{"compound": "monoclinic Co2MnO6Si", "space_group": "P2/c, no. 13", "method": "r2SCAN+U", "calculated band gap Eg [eV]": 0.53}
{"compound": "orthorhombic CdGeSb2Sn", "space_group": "Imma, no. 74", "method": "r2SCAN+rVV10", "crystallographic density Dx [g/cm3]": 5.67, "decomposition energy ΔEd (compound minus competing phases) [meV/atom]": 78, "cohesive energy [eV/atom]": 2.85, "electronic DOS g(EF) [per eV per atom]": 0.15}
{"compound": "orthorhombic CrN5P2", "space_group": "Imm2, no. 44", "method": "r2SCAN+rVV10", "formation enthalpy [eV/atom]": -0.20}
{"compound": "tetragonal Fe2SnZr2", "space_group": "P4/mbm, no. 127", "method": "PBEsol", "crystallographic density Dx [g/cm3]": 8.09, "decomposition energy ΔEd (compound minus competing phases) [meV/atom]": 144, "electronic DOS g(EF) [per eV per atom]": 0.90}
{"compound": "cubic AgGa3HgSb4", "space_group": "P-43m, no. 215", "method": "r2SCAN+rVV10", "V/N [Å^3/atom]": 28.4}
{"compound": "triclinic B2Co3", "space_group": "P-1, no. 2", "method": "r2SCAN", "calculated band gap Eg [eV]": 0.00}
{"compound": "η-Fe3NNb3", "method": "r2SCAN", "formation enthalpy [eV/atom]": -0.48}
{"compound": "orthorhombic BIrMn", "space_group": "Pnma, no. 62", "method": "r2SCAN", "formation enthalpy [eV/atom]": -0.44}
{"compound": "(101) monoclinic SSe2Ti surface", "space_group": "P21/m, no. 11", "method": "r2SCAN+rVV10", "specific surface energy [J/m²]": 0.28}
{"compound": "AgH2F3", "space_group": "C2/c", "method": "HSE06", "calculated band gap Eg [eV]": 4.32}
{"compound": "L12 Al3Sc", "method": "PBEsol", "compression modulus [GPa]": 92, "lab value": "bulk modulus = 91.5 GPa (L12 ordered cubic, 298 K)"}
{"compound": "rhombohedral AlFe2GeRu4", "space_group": "R-3m, no. 166", "method": "r2SCAN", "remark": "the magnetic order is undecided", "net magnetization [μ_B/atom]": 0.92}
{"compound": "tetragonal AsNiRh", "space_group": "P4/nmm, no. 129", "method": "the RPA on a second structure type (on r2SCAN's orbitals)", "relative total energy of the half-Heusler polymorph in the random-phase approximation [meV/atom]": 122}
{"compound": "trigonal CF7Y", "space_group": "P-3, no. 147", "method": "r2SCAN+rVV10", "formation enthalpy [eV/atom]": -3.05}
{"compound": "rhombohedral F8Mn3Pd", "space_group": "R-3, no. 148", "system": "transition: Curie", "method": "HSE06 fit to orders", "Curie-Weiss temperature from HSE06 energy mapping [K]": -133}
{"compound": "monoclinic Ag2Bi2O3", "space_group": "C2, no. 5", "method": "r2SCAN+rVV10", "crystallographic density Dx [g/cm3]": 9.28, "decomposition energy ΔEd (compound minus competing phases) [meV/atom]": 80, "cohesive energy [eV/atom]": 3.74}